Computed values

r2SCAN+rVV10 run on GaAs(110) on top of Si(100), fit 4 finished: work of separation = 1.63 J/m², shortest distance across = 2.38 Å, interface dipole = -0.264 eV
r2SCAN+rVV10 with HSE06 band edges run on Fm-3m NaBr(100) on P4/nmm BaHfN2(001), fit 2 finished: valence offset (film less substrate) = -3.75 eV, conduction offset (film less substrate) = -0.552 eV
a dielectric-dependent hybrid with spin–orbit coupling run on Ca0.5Pb0.5Zr0.5Ge0.5O3/LaAl0.5Sc0.5O3 (substrate: Ca0.5Pb0.5Zr0.5Ge0.5O3(001)) finished: hole barrier from the first layer into the second = 1.07 eV, calculated first layer's gap = 4.44 eV, calculated second layer's gap = 6.38 eV
r2SCAN+rVV10 run on Fm-3m Cu(110) on P21/m HfS3(001) (remark: this method failed a lab check: work of separation) finished: work of separation = 1.60 J/m²
r2SCAN+rVV10 run on Tm(10-11) on top of Cs2GeF6(111), fit 4 finished: shortest distance across = 2.09 Å, interface dipole = 2.37 eV
r2SCAN+rVV10 run on Ni3N(10-11) on top of SnO2(101) (remark: this method failed a lab check: work of separation) finished: work of separation = 2.42 J/m²
HSE06 with spin–orbit coupling run on InGaN (In content 12.5%)/AlN (substrate: Al0.625Ga0.375N(0001)) finished: electron barrier from the first layer into the second = 1.81 eV, calculated first layer's gap = 2.73 eV, calculated second layer's gap = 5.43 eV
r2SCAN with HSE06 band edges run on Sr on amorphous HfO2 (remark: a learned potential made the glass; doubtful) finished: hole barrier = 4.67 eV
r2SCAN+rVV10 with HSE06 band edges run on KCl(100)/AcOBr(001) interface finished: valence offset (film less substrate) = -0.474 eV, conduction offset (film less substrate) = 0.937 eV
r2SCAN+rVV10 run on I41md TaAs(001) on F-43m BAs(100) finished: shortest distance across = 2.45 Å
r2SCAN with hybrid band edges run on amorphous B2Si2O7 on GaN (remark: a learned potential made the glass; this method failed a lab check: barrier for electrons) finished: electron barrier = 4.14 eV
r²SCAN run on Cd2In3Sn3O12 (I212121, orthorhombic) finished: formation energy = -1.7 eV per atom
r2SCAN+rVV10 run on CaWO4(001) on top of Bi2TeO6(010) finished: work of separation = 1.21 J/m², shortest distance across = 2.33 Å, interface dipole = -0.663 eV
r2SCAN+rVV10 run on FeCo(110) on top of SrF2(110) (remark: this method failed a lab check: work of separation) finished: work of separation = 0.718 J/m²
r2SCAN+rVV10 run on ferroelectric orthorhombic HfO2(110) on top of ZnSe(110) finished: work of separation = 0.797 J/m², shortest distance across = 1.92 Å, interface dipole = -0.837 eV
r2SCAN+rVV10 run on t-ZrO2(100) on top of ZnGeN2(010) finished: work of separation = 1.55 J/m², shortest distance across = 1.74 Å, interface dipole = -1.75 eV
r²SCAN run on ZrTa2B6 (P6/mmm), (0001) surface finished: surface energy = 3.0 J/m²
r2SCAN+rVV10 run on Pmmn Cu3Ge(001) on P63mc ZnO(10-10) (remark: this method failed a lab check: work of separation) finished: work of separation = 1.34 J/m²
r2SCAN+rVV10 with HSE06 band edges run on CaZnF4(101)/CuGaS2(101) interface finished: valence offset (film less substrate) = -4.21 eV, conduction offset (film less substrate) = 1.43 eV
r²SCAN run on InAs(100) covered by ZrC finished: interface energy = 0.445 J/m²
r2SCAN+rVV10 with HSE06 band edges run on SrGa4O7(100)/ScPO4(110) interface finished: valence offset (film less substrate) = 0.695 eV, conduction offset (film less substrate) = -1.64 eV
r2SCAN+rVV10 with HSE06 band edges run on Y2SiO5(10-1)/RbHoS2(0001) interface (remark: 4f levels left out) finished: valence offset (film less substrate) = -2.83 eV, conduction offset (film less substrate) = 0.577 eV
HSE06 with spin–orbit coupling run on InGaAs (In content 62.5%)/InAlP (In content 87.5%) (substrate: InP(001)) finished: electron barrier from the first layer into the second = 0.544 eV, hole barrier from the first layer into the second = 0.493 eV, calculated first layer's gap = 0.536 eV, calculated second layer's gap = 1.57 eV
r²SCAN run on Li2SrSiO4 (I-42m, tetragonal) finished: formation energy = -2.9 eV per atom
r2SCAN+rVV10 run on TiSi(001) on top of In2Si2O7(110) finished: shortest distance across = 1.76 Å, interface dipole = -0.475 eV
r2SCAN+rVV10 with HSE06 band edges run on P42/mnm MgF2(110) on Fm-3m HgF2(100), fit 2 finished: valence offset (film less substrate) = -1.32 eV, conduction offset (film less substrate) = 5.83 eV
r2SCAN+rVV10 run on Ta(110) on Hf-terminated orthorhombic perovskite-structured SrHfO3(101) (remark: this method failed a lab check: a work of adhesion's change between two substrates) finished: work of separation = 1.99 J/m², work of adhesion (at most twice the metal's surface energy) = 1.99 J/m², contact angle = 108 degrees
r2SCAN+rVV10 run on Ti5Si3(10-10) on top of Li3Sb(110) (remark: this method failed a lab check: work of separation) finished: work of separation = 1.84 J/m²
r2SCAN+rVV10 run on Ni(001) on zircon-structured ScPO4(100) finished: spacing = 1.73 Å
RPBE run on V3CAs (Cmcm), compare: mixture finished: volume in RPBE = 12.40 Å³ per atom, formation energy in RPBE = -0.482 eV per atom [experiment: volume = 12.21 Å³/atom (diffraction)]
r²SCAN run on Fe dissolved in Cu at 550 K finished: free energy of segregation to grain boundaries = -0.140 eV, segregation energy at the deepest site = -0.138 eV, volume added per dissolved atom = 1.30 Å³
r2SCAN+rVV10 run on Ta2O5(100) on top of Te2SO7(110) finished: work of separation = 0.997 J/m², shortest distance across = 1.98 Å, interface dipole = -0.187 eV